First-principles data

[r2SCAN] CoNiSn2 (Pmm2, #25): density of states within about 0.2 eV of the Fermi energy = 0.358 states/eV per atom, average band velocity magnitude at EF = 3.891 10⁵ m/s, spin polarization around the Fermi energy = -1.22 %, maximum atom-resolved spin moment = 1.290 μ_B
[GFN1-xTB (tight binding)] MoS4W (P-6m2, #187) (remark: doubtful: it relaxed to a cell whose proportions differ from the given one's by over 8%): theoretical VBM–CBM gap = 0.93 eV [measured: MoS4W (alloy, P63/mmc): band gap 1.4 eV (photoluminescence at ambient conditions)]
[SCAN] CoFe2Pt (Pmmm, #47): theoretical VBM–CBM gap = 0.00 eV
[GW (G0W0@LDA)] MoS3SeW (P3m1, #156), -1.6% biaxial strain parallel to (0001) (remark: doubtful): theoretical VBM–CBM gap = 1.38 eV
[r2SCAN+D4] Al4S2SeTe (P3m1, #156), +3% [11-20] uniaxial strain: average electron effective mass = 0.57 m0
[PBEsol] CoGeNa2O4 (Pmn21, #31), -1% biaxial strain parallel to (100): atomic volume = 13.0 Å³/atom [measured: unstrained CoGeNa2O4 (Pc): volume 13.38 Å³/atom (diffraction)]
[PET-OMat-S (machine-learned potential)] Ge3Ni4Si (Pm, #6), +1% [010] uniaxial strain: atomic volume = 13.3 Å³/atom
[PBE0@PBE] Al2BaO6Sn (I-42m, #121): theoretical VBM–CBM gap = 3.05 eV
[PBEsol] AlInGa2O6 (P-3m1) (remark: without LO-TO splitting): highest Γ-point phonon frequency = 676 cm^-1
[PBEsol+D3(BJ)] KNbO3 (P4mm, #99), +2.4% [100] uniaxial strain: theoretical VBM–CBM gap = 1.53 eV
[PBE+D3] Cu6SnSb (Pmm2): atomic volume = 14.0 Å³/atom
[rev-vdW-DF2] β-PbO (Pbcm), started as Pca21: calculated density = 9.433 g/cm3, mean nearest-neighbour (NN) spacing = 2.258 Å, unit-cell edge length a = 5.942 Å, b = 5.527 Å, cell length c = 4.785 Å, shortest distance between lead and a neighbouring atom = 2.258 Å [measured: density 9640 kg/m³, or 9.64 g/cm³ (yellow, 298 K), a = 5.891, b = 5.489, c = 4.775 Å (diffraction, on the paper's own axes)]
[SevenNet-l3i5 (machine-learned potential)] Ge3PtRu3Si (Pm, #6) (remark: without LO-TO splitting): highest Γ-point phonon frequency = 351 cm^-1
[PBE] Ruddlesden-Popper Fe2O6Sr3, -2.4% biaxial strain parallel to (110) (remark: doubtful): density of states within about 0.4 eV of the Fermi energy = 0.350 states/eV per atom, spin polarization around the Fermi energy = -54.69 %
[rev-vdW-DF2] BInN2 (P-6m2, #187): atomic volume = 12.8 Å³/atom
[PBEsol] Ag2Cu7NiPt2 (Pmmm, #47), at p = 12 GPa: unit-cell edge length a = 3.538 Å, b = 3.725 Å, cell length c = 11.00 Å, calculated density = 12.71 g/cm3, mean nearest-neighbour (NN) spacing = 2.510 Å, minimum first-shell distance around Ag = 2.522 Å
[PBE] H2InMgN (P-6m2, #187) (remark: doubtful: it includes the strain energy of another functional's geometry): enthalpy of formation = 0.46 eV/atom
[HSE06@PBE] O6SnSr2Zr (P4/mmm, #123): theoretical direct band gap = 5.554 eV
[GFN1-xTB (tight binding)] AlB5P6 (Cm, #8), +0.8% [100] uniaxial strain: directionally averaged hole effective mass (harmonic mean) = 0.230 m0, strain energy = 0.621 meV atom⁻¹, uniaxial stress (tension positive) = 1.845 GPa
[HSE06@PBE] pyrochlore Cd2Nb2O7: theoretical VBM–CBM gap = 3.63 eV
[PET-OMat-S (machine-learned potential)] AsGaInSb (R3m, #160), at p = 4 GPa: atomic volume = 27.7 Å³/atom
[PBEsol] Ag2Y (I4/mmm, #139): atomic volume = 20.5 Å³/atom
[PBE] FeNiPt2 (P4/mmm, #123), -2.4% [001] uniaxial strain: average strain perpendicular to the loading direction = 0.837 %
[WC] NbSb2 (C2/m), +1.6% biaxial strain in the (010) plane (remark: doubtful): density of states within about 0.2 eV of the Fermi energy = 0.174 states/eV per atom